Calculated properties

Within LDA, Li₃PS₂Se₂ (Fmm2) (remark: doubtful: it relaxed to a cell whose proportions differ from the given one's by over 8%) is found to have a volume of 17.9 Å³ per atom. Within MS2, TiGe (F-43m) is found to have a volume of 24.3 Å³ per atom. wurtzite gallium mononitride was studied in AM05, where its volume equals 11.5 Å³ per atom. As measured, it has a volume of 11.52 Å³/atom (diffraction). Within PBE+D3(BJ), CdBiO₂Cl (P2₁/m) (uniaxial [001] strain of -1%) is found to have a volume of 19.1 Å³ per atom. Measurements on unstrained CdBiO2Cl (P21/m) find a volume of 18.65 Å³/atom (293 K, diffraction). Ruddlesden-Popper distrontium stannate (I4/mmm) was studied in rigid-ion Morse (force field), where its volume equals 15.0 Å³ per atom. Within LDA, WMo (Cmmm) (+2% isotropic strain within the (001) plane) is found to have a volume of 15.6 Å³ per atom. Within GGA-PBEsol, MnO2 (Fd-3m) (-0.75% biaxial strain in the (001) plane) is found to have a volume of 10.7 Å³ per atom. In the lab, unstrained MnO2 (P42/mnm) shows a volume of 9.30 Å³/atom (diffraction). Within PET-OMAD-S (machine-learned potential), Ga2O3 (C2/c) is found to have a volume of 13.0 Å³ per atom. Experiment gives Ga2O3 (C2/m) a volume of 10.44 Å³/atom (273 K, diffraction).